First-principles data

With r²SCAN+U+rVV10, we obtain for iron dinitrate (Fe(NO3)2) in C2/c, #15 a volume of 11.4 Å³/atom.

Calculations on Gd2Cr3O12 in Fddd, #70 with DFT (r2SCAN) yield a volume of 14.3 Å³/atom.

Calculations on ScHf4Ti4N11 in P-1 with DFT (r2SCAN) yield a volume of 11.4 Å³/atom.

When Mg2Ni (P6222) is measured, the volume is 17.25 Å³/atom (diffraction). With DFT (r2SCAN), we obtain for hexagonal Mg2Ni a volume of 16.7 Å³/atom.